Computed values

| Formula | Space group | experiment | Functional | Remark | Result |
|---|---|---|---|---|---|
| Ni3Sn4 | C2/m | - | vdW-DF3-opt2 | - | compression modulus 104 GPa |
| sodium octaborate (Na2B8O13) | P2_1/c | - | r2SCAN+D3 | - | a-axis lattice constant 8.308 Å; lattice constant b 17.687 Å; unit-cell parameter c 6.464 Å; lattice parameter β 98.76 deg |
| tetragonal thallium monosulfide | I4/mcm | a = 7.77, c = 6.79 Å (TlSe type, polycrystal, X-ray diffraction) | rVV10 | - | a-axis lattice constant 7.878 Å; unit-cell parameter c 6.994 Å |
| rock-salt rubidium fluoride | Fm-3m | zone-centre TO phonon = 163 cm⁻¹ (low temperature) | LAK | - | TO phonon frequency at Γ 172 cm-1 |
| AgBiP2S6 | P-1 | volume = 21.67 Å³/atom (293 K, diffraction) | HSEsol | - | V/N 22.1 Å³/atom |
| rutile-type iridium(IV) oxide | - | a = 4.49, c = 3.14 Å (rutile) | vdW-DF-cx | - | a-axis lattice constant 4.482 Å; unit-cell parameter c 3.166 Å |
| ytterbium hexaboride (YbB6) | Pm-3m | - | SCAN | - | formation enthalpy -0.45 eV atom⁻¹ |
| wurtzite aluminium nitride | P6_3mc | AlN (F-43m): highest zone-centre phonon = 646 cm⁻¹ (film, infrared spectroscopic ellipsometry) | SCAN | without LO-TO splitting | ω_max(Γ) 744 cm-1 |